Within SevenNet-0 (machine-learned potential), ordered CaTe₀.₇₅Se₀.₂₅ [Pm-3m] is found to have a bulk modulus of 43 GPa.
ordered Hf₀.₂₅Zr₀.₇₅O₂ [Cm] was studied in MACE-MPA-0+D3(BJ) (machine-learned potential), where its bulk modulus equals 157 GPa.
C₅Si₇ [Cm] was studied in PET-OMat-S (machine-learned potential), where its bulk modulus equals 107 GPa.
PbNbO₃ [Pm-3m] was studied in PBE, where its bulk modulus equals 178 GPa.
CaHfO₂S [P4/mmm] (under 3 GPa) was studied in SevenNet-l3i5 (machine-learned potential), where its bulk modulus equals 125 GPa.
Within PBE+D3(BJ), ScInGeS [P3m1] is found to have a bulk modulus of 52 GPa.
In experiments on SnO2 (P42/mnm), the bulk modulus is 212.3 GPa (single crystal, 298 K, ultrasonic pulse superposition). Within LDA, rutile stannic oxide is found to have a bulk modulus of 207 GPa.
Within rigid-ion Morse (force field), Mg2TiGeO6 [R3] is found to have a bulk modulus of 175 GPa.
2H-tungsten telluride was studied in optB88-vdW, where its bulk modulus equals 39 GPa.
Within MEAM (force field), Mn₂Fe₂Ni [Fmm2] is found to have a bulk modulus of 158 GPa.
ZrSi₅N₈ [R-3m] was studied in PBEsol, where its bulk modulus equals 260 GPa.
When CdTe (4-coordinated) is measured, the bulk modulus is 42 GPa. cadmium telluride (CdTe) [P6₄22] was studied in PBEsol, where its bulk modulus equals 47 GPa.
Measurements on La2O3 (P-3m1) find a bulk modulus of 113 GPa (powder, high-pressure equation of state). hexagonal lanthanum(III) oxide was studied in r2SCAN, where its bulk modulus equals 123 GPa.
Within r2SCAN, GaBSb2 [P3m1] is found to have a bulk modulus of 70 GPa.
PtMn₃ [Pm-3m] (at the lattice parameters of PtNi₃) was studied in MACE-MPA-0 (machine-learned potential), where its bulk modulus equals 168 GPa.
As measured, YZn (Pm-3m) has a bulk modulus of 62 GPa. Within PBEsol, YZn [R-3m] is found to have a bulk modulus of 54 GPa.
Within PET-OMAD-S (machine-learned potential), ordered Ga₀.₇₅Al₀.₂₅As₀.₅Sb₀.₅ [Pmm2] is found to have a bulk modulus of 55 GPa.
Within PET-MAD-S 1.6 (machine-learned potential), Ga₃PBi₂ [Imm2] is found to have a bulk modulus of 49 GPa.
Within PBEsol, ordered Ge₀.₇₅Sn₀.₂₅ [P-4m2] is found to have a bulk modulus of 59 GPa.
ordered Hf₀.₅Zr₀.₅Cl₂F₂ [P2] was studied in LDA, where its bulk modulus equals 27 GPa.
PtHgIn [P3m1] (P3m1 order with 67% unlike pairs) was studied in PET-MAD-S 1.6 (machine-learned potential), where its bulk modulus equals 93 GPa.
Within PET-OMat-S (machine-learned potential), RuPtCo₄Si₆ [I-42m] is found to have a bulk modulus of 179 GPa.
NiAl9 [P-6m2] was studied in MACE-MPA-0 (machine-learned potential), where its bulk modulus equals 81 GPa.
Within PBEsol, ordered Sn₀.₂Si₀.₈ [C2/m] (at the lattice parameters of GeSi₄) is found to have a bulk modulus of 115 GPa.
Within MACE-MPA-0 (machine-learned potential), ordered Sn₀.₅Ge₂.₅N₄ [R-3m] is found to have a bulk modulus of 193 GPa.
ordered InP₀.₅As₀.₅ [R3m] was studied in PET-MAD-S 1.6 (machine-learned potential), where its bulk modulus equals 60 GPa.
Within SevenNet-l3i5 (machine-learned potential), HfWGa₆ [C2/m] is found to have a bulk modulus of 112 GPa.
SrPbTi2O6 [I4mm] was studied in SevenNet-0 (machine-learned potential), where its bulk modulus equals 66 GPa.
Within PET-MAD-S 1.6 (machine-learned potential), ordered SnS₀.₂Te₀.₈ [I4/mmm] is found to have a bulk modulus of 40 GPa.
When SnSe (alpha-SnSe, GeS type, orthorhombic Pnma) is measured, the bulk modulus is 31.1 GPa (synchrotron powder XRD in DAC). rocksalt tin(II) selenide was studied in LDA, where its bulk modulus equals 61 GPa.
Within PET-OMat-S (machine-learned potential), Hf₂TiVO₈ [C2/m] is found to have a bulk modulus of 212 GPa.
Measurements on AlAs (zincblende, F-43m) find a bulk modulus of 77 GPa. Within GFN1-xTB (tight binding), wurtzite AlAs [P63mc] is found to have a bulk modulus of 67 GPa.